Calculated properties

Within DFT (PBEsol), FePt2Au [R-3m] is found to have a volume of 15 Å³ per atom.

A (100)-oriented surface of Sc-Cu-In compound Sc<sub>2</sub>Cu<sub>2</sub>In [#127] (14.3 Å thick film) was studied in hybrid DFT (HSE06), where its calculated band gap equals 0.0 eV.

A (10-10)-oriented surface of Ag<sub>2</sub>CrO<sub>2</sub> (silver chromium oxide) [#164] (5.0 Å thick film) was studied in hybrid DFT (HSE06), where its net moment equals 0.6 μB per atom.

Within PET-OMat-S (machine-learned potential), the Y-Sc-Hg compound YScHg<sub>4</sub> [#2] is found to have a volume of 24 Å³ per atom.

Ir<sub>3</sub>Te<sub>2</sub> (iridium telluride) [#155] was studied in PET-OMAD-S (machine-learned potential), where its volume equals 20 Å³ per atom.

Within SevenNet-l3i5 (machine-learned potential), a (111)-oriented surface of Cu-Sn compound Cu<sub>3</sub>Sn [#221] (6.6 Å thick film) is found to have a surface energy of 0.7 J/m².

Within HISS, a (110)-oriented surface of Ca-Y-In compound Ca<sub>4</sub>YIn<sub>5</sub> [#123] (8.0 Å thick film) (remark: doubtful: it includes the strain energy of another functional's geometry) is found to have a surface energy of 0.8 J/m².

An Au substitutional on Pb (AuPb) (next to 4 S and 2 Se) in ordered PbS<sub>0.5</sub>Se<sub>0.5</sub> [#99] (6.25% Au doping) was studied in hybrid DFT (HSE06), where its calculated widest gap near the Fermi level equals 0.872 eV and its calculated gap between filled and empty levels equals 0.000 eV. As measured, undoped PbS0.5Se0.5 (alloy, Fm-3m) has a band gap of 0.33 eV (300 K).

Within DFT (r2SCAN), Co3Ni [I4/mmm] is found to have a longitudinal speed of sound in a polycrystal of 6.215 km/s, a transverse speed of sound in a polycrystal of 3.345 km/s and an elastic Debye temperature of 504.7 K.

the Ti-Pt-Zn compound Ti<sub>2</sub>Pt<sub>3</sub>Zn<sub>2</sub> [#166] was studied in OFR2, where its density of states within about 0.2 eV of the Fermi level equals 0.526 states/eV per atom.

Within CAM-B3LYP, C substituting for O (6-fold site) in BaZrO3 [I4/mcm] (16.7% C) (remark: doubtful) is found to have a calculated widest gap near the Fermi level of 3.653 eV and a calculated gap between filled and empty levels of 3.653 eV. In the lab, undoped BaZrO3 (perovskite, Pm-3m) shows a band gap of 5.0 eV (powder, optical spectroscopy).

A neutral Au vacancy in ScNi2Au [P4/mmm] (32-atom cell, from the pure elements) was studied in r²SCAN+rVV10 (remark: doubtful), where its defect formation energy equals 2.2 eV.